Q: What does r2SCAN, of the electrons alone, at long wavelengths give for AgC4N3 in Ima2?
A: The n is 1.797 and the optical anisotropy Δn is 0.321.

Q: What does r2SCAN, of the electrons alone, at long wavelengths give for AgTaO3 in P-1?
A: The n is 2.267 and the optical anisotropy Δn is 0.184.

Task: estimate the r2SCAN, of the electrons alone, at long wavelengths result for Ti2DyNaO6 in R3.
Answer: n 2.283 and optical anisotropy Δn 0.112

Q: What does r2SCAN, of the electrons alone, at long wavelengths give for caesium tribromide in Pnma?
A: The n is 1.864 and the optical anisotropy Δn is 0.407.

Q: What does r2SCAN, of the electrons alone, at long wavelengths give for YBaIO6 in P312?
A: The n is 1.773 and the optical anisotropy Δn is 0.122.

Task: estimate the r2SCAN, of the electrons alone, at long wavelengths result for DyScB2O6 in C2.
Answer: n 1.835 and optical anisotropy Δn 0.082

Q: What does r2SCAN, of the electrons alone, at long wavelengths give for Mo2TbLiO8 in I-4?
A: The n is 2.019 and the optical anisotropy Δn is 0.010.

Q: What does r2SCAN, of the electrons alone, at long wavelengths give for TlNaSe in P4/nmm?
A: The n is 2.723 and the optical anisotropy Δn is 0.142.

Task: estimate the r2SCAN, of the electrons alone, at long wavelengths result for caesium lead fluoride in R3c.
Answer: n 1.669 and optical anisotropy Δn 0.003
Experiment gives CsPbF3 (Pm-3m) a refractive index of 1.599 (powder, at 589 nm, grain immersion).

Task: estimate the r2SCAN, of the electrons alone, at long wavelengths result for Ni3Na2S4 in Fmmm.
Answer: n 2.824 and optical anisotropy Δn 0.447

Q: What does r2SCAN, of the electrons alone, at long wavelengths give for TlCs3F6 in Fm-3m?
A: The n is 1.506 and the optical anisotropy Δn is 0.000.

Q: What does r2SCAN, of the electrons alone, at long wavelengths give for AuNa2P in Cmcm?
A: The n is 3.229 and the optical anisotropy Δn is 1.443.

Q: What does r2SCAN, of the electrons alone, at long wavelengths give for LiGa3O2F6 in P-3m1?
A: The n is 1.567 and the optical anisotropy Δn is 0.127.

Q: What does PBEsol, of the electrons alone, at long wavelengths give for ScCsO2 in I-42d?
A: The n is 1.889 and the optical anisotropy Δn is 0.032.

Task: estimate the r2SCAN, of the electrons alone, at long wavelengths result for Rb3TeO3F3 in R3.
Answer: n 1.546 and optical anisotropy Δn 0.013

Q: What does r2SCAN, of the electrons alone give for TlRbI2Br2 in I4mm?
A: The n is 2.060.